crystal	symmetry	case	theory	remark	result	measured
hexagonal Cu1 In1 O4 Sc2	P-6m2	-	PBE	-	volume 14 Å³ per atom	-
Ti2VCN2	C2/m	-1% biaxial strain in the (100) plane	CHGNet 0.3.0 (machine-learned potential)	-	strain energy per atom 1.585 meV/atom; mean biaxial stress (tension positive) -2.656 GPa	-
Pb2TeS	P4/mmm	-	r²SCAN	-	theoretical energy gap 0.0 eV	-
antiperovskite Li3OCl	-	-	PBE+D3	-	formation energy from the elements -2.0 eV per atom	-
monoclinic Cd1 Mg2 Se4 Zn1	Pm	uniaxial strain ε = +1% along [100]	r2SCAN+D3(BJ)	-	volume 26 Å³ per atom	-
trigonal Al10 Mo1 W1	P312	biaxial ε_∥ = +2%, (0001) plane	PBE	-	DOS near E_F (about ±0.4 eV) 0.200 states/eV per atom; strain energy per atom 9.641 meV/atom; mean biaxial stress (tension positive) 4.890 GPa	-
cubic Pt1 Si1 Zr1	F-43m	-	MACE-MPA-0 (machine-learned potential)	-	lowest Γ-point phonon frequency excluding acoustic modes (imaginary reported as negative) 217.0 cm-1	-
orthorhombic Mg1 O2 Zn1	Pmm2	-	GW (G0W0@PBE)	-	theoretical energy gap 3.9 eV	Mg1 O2 Zn1 (alloy, P63mc): band gap 4.5 eV (film)
orthorhombic Mo1 N2 Zr1	Pnnm	-	PET-MAD-S 1.6 (machine-learned potential)	-	lowest Γ-point phonon frequency excluding acoustic modes (imaginary reported as negative) 63.41 cm-1	-
rhombohedral C2 Ta1 W1	R-3m	uniaxial strain ε = -0.8% along [1-100]	PBEsol	-	theoretical energy gap 0.0 eV	-
rhombohedral Co3 Cu1	R-3m	-	AM05	doubtful: it includes the strain energy of another functional's geometry	formation energy from the elements 0.1 eV per atom	-
monoclinic Ga1 In4 N6 Sc1	Cm	-	r²SCAN	-	harmonic average of the effective mass of holes over crystal directions 0.470 m₀	-